{"formula": "NiPt7", "sg": "#225", "case": "Fe_Ni, 1 out of 4", "xc": "r²SCAN+rVV10", "average DOS within approximately ±0.4 eV of the Fermi level [states/eV per atom]": 1.130, "spin polarisation of the electronic states near the Fermi level [%]": -24.37, "M_tot per cell [μ_B]": 13.11, "maximum atom-resolved spin moment [μ_B]": 3.590}
{"formula": "PbLaO", "sg": "#129", "xc": "HSE06 hybrid DFT", "remark": "doubtful", "average DOS within approximately ±0.4 eV of the Fermi level [states/eV per atom]": 0.208}
{"formula": "Al4Ni3Ru", "sg": "#123", "xc": "AM05", "average DOS within approximately ±0.4 eV of the Fermi level [states/eV per atom]": 0.446}
{"formula": "orthorhombic NiMnGe", "xc": "DFT-LDA", "average DOS within approximately ±0.4 eV of the Fermi level [states/eV per atom]": 0.501, "spin polarisation of the electronic states near the Fermi level [%]": -31.90, "maximum atom-resolved spin moment [μ_B]": 3.344}
{"formula": "FeCo2Si", "sg": "#225", "case": "Ni_Si, 1 out of 8", "xc": "vdW-DF2", "average DOS within approximately ±0.4 eV of the Fermi level [states/eV per atom]": 1.000, "spin polarisation of the electronic states near the Fermi level [%]": -56.99, "M_tot per cell [μ_B]": 42.39, "maximum atom-resolved spin moment [μ_B]": 2.749}
{"formula": "TcNa4O5", "sg": "#79", "xc": "r2SCAN meta-GGA", "remark": "doubtful: the cells may be in different spin or electronic states, so their differences needn't come from the stated change", "average DOS within approximately ±0.4 eV of the Fermi level [states/eV per atom]": 0.381}
{"formula": "TaHfN2", "sg": "#164", "case": "Ti_Hf, 1 out of 9", "xc": "r²SCAN+SOC", "average DOS within approximately ±0.4 eV of the Fermi level [states/eV per atom]": 0.428}
{"formula": "D022 NbAl3", "sg": "I4/mmm", "case": "Cu substituting for Al (site 2 of 2), 1 in 27", "xc": "SCAN+rVV10", "average DOS within approximately ±0.4 eV of the Fermi level [states/eV per atom]": 0.253}
{"formula": "Rh6ScAs4", "sg": "#187", "case": "neutral v_As (6-fold site), 33-atom supercell", "xc": "SCAN", "remark": "doubtful: the average over energy may be far from the value at the Fermi level itself, and can even change the other way", "average DOS within approximately ±0.4 eV of the Fermi level [states/eV per atom]": 0.473}
{"formula": "SnGe5", "sg": "P21/m", "case": "Ga substituting for Sn, 1 in 8", "xc": "optB88-vdW", "average DOS within approximately ±0.4 eV of the Fermi level [states/eV per atom]": 0.116}
{"formula": "Ti5Ge3", "sg": "#162", "case": "Bi_Ge, 1 out of 18", "xc": "r2SCAN meta-GGA", "average DOS within approximately ±0.4 eV of the Fermi level [states/eV per atom]": 0.698}
{"formula": "Sn2AuPd8", "sg": "#12", "xc": "r²SCAN+rVV10", "average DOS within approximately ±0.4 eV of the Fermi level [states/eV per atom]": 0.423}
{"formula": "Pt2IrTi", "sg": "#123", "case": "neutral v_Ir, 32-atom supercell", "xc": "DFT (PBEsol)", "average DOS within approximately ±0.4 eV of the Fermi level [states/eV per atom]": 0.483}
{"formula": "AlB3PAs3", "sg": "#6", "xc": "GFN1-xTB (tight binding)", "average DOS within approximately ±0.4 eV of the Fermi level [states/eV per atom]": 0.012}
{"formula": "Mn5Si3-type Zr5Si3", "sg": "#193", "xc": "LAK", "average DOS within approximately ±0.4 eV of the Fermi level [states/eV per atom]": 0.472}
{"formula": "Ga2Ni2Sr", "sg": "#67", "case": "Co_Ni (5-fold site), 1 out of 12", "xc": "r²SCAN+rVV10", "average DOS within approximately ±0.4 eV of the Fermi level [states/eV per atom]": 0.602}
{"formula": "PtPd9Zn2", "sg": "P4/mmm", "case": "neutral Pd vacancy (site 3 of 4), 48-atom cell", "xc": "HSEsol", "average DOS within approximately ±0.4 eV of the Fermi level [states/eV per atom]": 0.757}
{"formula": "Pt3SSe3Te2", "sg": "#8", "xc": "MS-PBEl", "average DOS within approximately ±0.4 eV of the Fermi level [states/eV per atom]": 0.230}
{"formula": "MnFe2Ni", "sg": "P4mm", "case": "Al substituting for Ni, 1 in 9", "xc": "BEEF-vdW", "remark": "doubtful: the cells may be in different spin or electronic states, so their differences needn't come from the stated change", "average DOS within approximately ±0.4 eV of the Fermi level [states/eV per atom]": 1.138, "spin polarisation of the electronic states near the Fermi level [%]": -7.65, "M_tot per cell [μ_B]": 23.84, "maximum atom-resolved spin moment [μ_B]": 2.390}
{"formula": "Nb3Ir", "sg": "Pm-3n", "case": "Ni substituting for Ir, 1 in 8", "xc": "HSE06 hybrid DFT", "average DOS within approximately ±0.4 eV of the Fermi level [states/eV per atom]": 0.540}
{"formula": "triiron aluminide", "sg": "#225", "xc": "DFT (PBEsol)", "average DOS within approximately ±0.4 eV of the Fermi level [states/eV per atom]": 1.050, "spin polarisation of the electronic states near the Fermi level [%]": -17.66, "maximum atom-resolved spin moment [μ_B]": 2.343, "experimental value": "ordered moment = 1.5 μB (for Fe)"}
{"formula": "AlY6Te2", "sg": "#189", "xc": "HSE06 hybrid DFT", "average DOS within approximately ±0.4 eV of the Fermi level [states/eV per atom]": 0.988}
{"formula": "RuK2Br6", "sg": "#225", "case": "neutral Ru_Br, 36-atom supercell", "xc": "SCAN+rVV10", "average DOS within approximately ±0.4 eV of the Fermi level [states/eV per atom]": 0.312, "maximum atom-resolved spin moment [μ_B]": 1.149}
{"formula": "GaAuMg2Sr", "sg": "#107", "xc": "TM", "average DOS within approximately ±0.4 eV of the Fermi level [states/eV per atom]": 0.583}
{"formula": "AgY5Mg4", "sg": "#123", "xc": "HISS", "average DOS within approximately ±0.4 eV of the Fermi level [states/eV per atom]": 0.715}
{"formula": "AlZn2Pt5", "sg": "#55", "case": "Au_Pt (next to 1 Al, 7 Pt and 4 Zn), 1 out of 20", "xc": "HSE06 hybrid DFT", "average DOS within approximately ±0.4 eV of the Fermi level [states/eV per atom]": 0.234}
{"formula": "ordered VMoS2Te0.5Se1.5", "sg": "#6", "xc": "TM", "average DOS within approximately ±0.4 eV of the Fermi level [states/eV per atom]": 0.278, "spin polarisation of the electronic states near the Fermi level [%]": -37.02, "maximum atom-resolved spin moment [μ_B]": 0.840}
{"formula": "Al7In6", "sg": "#166", "case": "Pb_In (16-fold site), 1 out of 24", "xc": "r2SCAN meta-GGA", "remark": "doubtful", "average DOS within approximately ±0.4 eV of the Fermi level [states/eV per atom]": 0.384}
{"formula": "TaIr2Cu", "sg": "I4/mmm", "case": "neutral Ta-on-Cu antisite, 32-atom cell", "xc": "DFT (PBEsol)", "average DOS within approximately ±0.4 eV of the Fermi level [states/eV per atom]": 0.513}
{"formula": "SnCu6O8", "sg": "#225", "case": "neutral Cu_i, 30-atom supercell", "xc": "BEEF-vdW", "average DOS within approximately ±0.4 eV of the Fermi level [states/eV per atom]": 0.490}
{"formula": "LaYP2", "sg": "R-3m", "xc": "optB88-vdW", "average DOS within approximately ±0.4 eV of the Fermi level [states/eV per atom]": 0.150}
{"formula": "Y2PdSe", "sg": "R-3m", "case": "Te substituting for Se, 1 in 7", "xc": "DFT (PBEsol)", "average DOS within approximately ±0.4 eV of the Fermi level [states/eV per atom]": 0.637}